{"compound": "LiBiO3", "space_group": "R3c", "method": "PBEsol", "remark": "doubtful", "mean electronic dielectric constant ε_∞": 6.779, "mean long-wavelength refractive index": 2.604}
{"compound": "Sn3P4", "space_group": "P-43m", "system": "(111)-plane biaxial strain: +1.6%, cell clamped out of plane", "method": "DD-RSH-CAM", "calculated minimum direct band gap [eV]": 1.280, "median optical excitation energy [eV]": 4.037}
{"compound": "NpAl3", "space_group": "Pm-3m", "system": "uniaxially strained by +1.5% along [110]", "method": "HSE06", "remark": "not the ground state", "calculated electronic band gap [eV]": 0.00}
{"compound": "Au2Ga", "space_group": "Fm-3m", "method": "PET-OMat-S (machine-learned potential)", "longitudinal wave speed c_L in a polycrystal [km/s]": 2.787, "polycrystalline transverse sound velocity [km/s]": 0.758, "Debye temperature from elastic wave velocities [K]": 95.77}
{"compound": "C10H6Cl2N2S2", "space_group": "P-1", "lab value": "volume = 12.72 Å³/atom (153 K, diffraction)", "method": "rVV10", "mean atomic volume [Å^3/atom]": 12.3}
{"compound": "MnPtNi2", "space_group": "P4/mmm", "method": "PBEsol", "E_form [eV atom⁻¹]": -0.21}
{"compound": "CaFeAuSi2", "space_group": "I-4m2", "method": "PET-OMat-S (machine-learned potential)", "remark": "not the ground state", "C44 [GPa]": 54.82, "Voigt-Reuss-Hill Poisson ratio ν_VRH": 0.263, "longitudinal wave speed c_L in a polycrystal [km/s]": 4.812, "polycrystalline transverse sound velocity [km/s]": 2.730, "Debye temperature from elastic wave velocities [K]": 348.9}
{"compound": "Ti4FeCo3", "space_group": "P4/mmm", "method": "PBEsol", "E_form [eV atom⁻¹]": -0.43}
{"compound": "Sr2PbO4", "space_group": "Cmce", "lab value": "Sr2PbO4 (Pbam): formation enthalpy = -1565 kJ/mol, or -2.317 eV/atom (powder, 298.15 K, isoperibol solution calorimetry in 6M HCl)", "method": "SevenNet-0 (machine-learned potential)", "E_form [eV atom⁻¹]": -2.06}
{"compound": "WRu8", "space_group": "I4/mmm", "method": "PBEsol", "bulk elastic modulus [GPa]": 339}
{"compound": "MnFe6", "space_group": "C2/m", "method": "MEAM (force field)", "remark": "not the ground state; without LO-TO splitting", "highest Γ-point phonon frequency [cm⁻¹]": 237}
{"compound": "Fe2NiPb", "space_group": "P4/mmm", "method": "LDA", "E_form [eV atom⁻¹]": 0.31}
{"compound": "Pd6CuAu", "space_group": "P2/m", "method": "LDA", "average DOS within approximately ±0.2 eV of the Fermi level [states/eV per atom]": 1.524}
{"compound": "Ag4SiCSe6", "space_group": "Pm", "method": "r²SCAN", "mean atomic volume [Å^3/atom]": 23.7}
{"compound": "chalcopyrite CdGeAs2", "space_group": "I-42d", "method": "r²SCAN", "mean atomic volume [Å^3/atom]": 25.3}
{"compound": "KLaFeCl6", "space_group": "P312", "method": "PBEsol", "mean atomic volume [Å^3/atom]": 29.9}